When LaTi3O7 in P21/m is calculated with r2SCAN+U shifted to the HSE06 gap, the n(0) is 2.51, the ε_∞ is 6.31, the index of refraction at 589 nm is 1.74, the optical birefringence (λ → ∞) is 0.437, the refractive-index anisotropy at 589 nm is 0.777 and the direct absorption onset at α = 1 μm⁻¹ is 1.39 eV.
We ran r2SCAN shifted to the HSE06 gap on Ti2CrNa2Se6 in P-1, #2 and found that its n(0) is 3.01, its ε_∞ is 9.05, its index of refraction at 589 nm is 3.05, its optical birefringence (λ → ∞) is 0.731, its refractive-index anisotropy at 589 nm is 1.141 and its direct absorption onset at α = 1 μm⁻¹ is 1.33 eV.
We ran r2SCAN shifted to the HSE06 gap on Pb4EuSb3O13 in Cm and found that its n(0) is 2.06, its ε_∞ is 4.26, its index of refraction at 589 nm is 2.12, its optical birefringence (λ → ∞) is 0.015, its refractive-index anisotropy at 589 nm is 0.022 and its direct absorption onset at α = 1 μm⁻¹ is 2.92 eV.
When U3SrRb4O12 in Im-3m, #229 is calculated with r2SCAN shifted to the HSE06 gap, the n(0) is 1.96, the ε_∞ is 3.85, the index of refraction at 589 nm is 2.02, the Abbe number (ν_d) is 23, the direct absorption onset at α = 1 μm⁻¹ is 4.13 eV and the theoretical offset of the absorption onset above the band gap is 0.23 eV.
We ran r2SCAN shifted to the HSE06 gap on ordered Ga0.5Al0.5N in P3m1, #156 and found that its n(0) is 2.10, its ε_∞ is 4.42, its index of refraction at 589 nm is 2.15, its optical birefringence (λ → ∞) is 0.035, its refractive-index anisotropy at 589 nm is 0.038 and its Abbe number (ν_d) is 35. In experiments on Ga0.5Al0.5N (alloy, P63mc), the electronic permittivity is 4.4 (film, in the basal plane, infrared ellipsometry).
We ran r2SCAN shifted to the HSE06 gap on LaBaF5 in C2/c, #15 and found that its n(0) is 1.54, its ε_∞ is 2.38, its index of refraction at 589 nm is 1.55, its optical birefringence (λ → ∞) is 0.019, its refractive-index anisotropy at 589 nm is 0.020 and its Abbe number (ν_d) is 95.
When K3TlCr2O8 in P-3m1 is calculated with r2SCAN shifted to the HSE06 gap, the n(0) is 1.97, the ε_∞ is 3.89, the index of refraction at 589 nm is 2.07, the optical birefringence (λ → ∞) is 0.012, the refractive-index anisotropy at 589 nm is 0.002 and the Abbe number (ν_d) is 12.
We ran r2SCAN+rVV10 shifted to the HSE06 gap on ZnLuCsSe3 in Cmcm, #63 and found that its n(0) is 2.30, its ε_∞ is 5.30, its index of refraction at 589 nm is 2.42, its optical birefringence (λ → ∞) is 0.116, its refractive-index anisotropy at 589 nm is 0.145 and its Abbe number (ν_d) is 14.
When CaLiBrCl2 in P21/m, #11 is calculated with r2SCAN+rVV10 shifted to the HSE06 gap, the n(0) is 1.69, the ε_∞ is 2.85, the index of refraction at 589 nm is 1.71, the optical birefringence (λ → ∞) is 0.006, the refractive-index anisotropy at 589 nm is 0.006 and the Abbe number (ν_d) is 42.
We ran r2SCAN+rVV10 shifted to the HSE06 gap on SnCu2Cl6 in R-3, #148 and found that its n(0) is 2.12, its ε_∞ is 4.48, its index of refraction at 589 nm is 2.48, its optical birefringence (λ → ∞) is 0.265, its refractive-index anisotropy at 589 nm is 0.613 and its direct absorption onset at α = 1 μm⁻¹ is 2.17 eV.
We ran r2SCAN shifted to the HSE06 gap on ScBaSe2F in P4/mmm, #123 and found that its n(0) is 2.41, its ε_∞ is 5.82, its index of refraction at 589 nm is 2.70, its optical birefringence (λ → ∞) is 0.439, its refractive-index anisotropy at 589 nm is 0.722 and its direct absorption onset at α = 1 μm⁻¹ is 2.23 eV.
When YbBiBr6 in R3 is calculated with r2SCAN+rVV10 shifted to the HSE06 gap, the n(0) is 2.08, the ε_∞ is 4.31, the index of refraction at 589 nm is 2.45, the optical birefringence (λ → ∞) is 0.021, the refractive-index anisotropy at 589 nm is 0.134 and the direct absorption onset at α = 1 μm⁻¹ is 2.23 eV.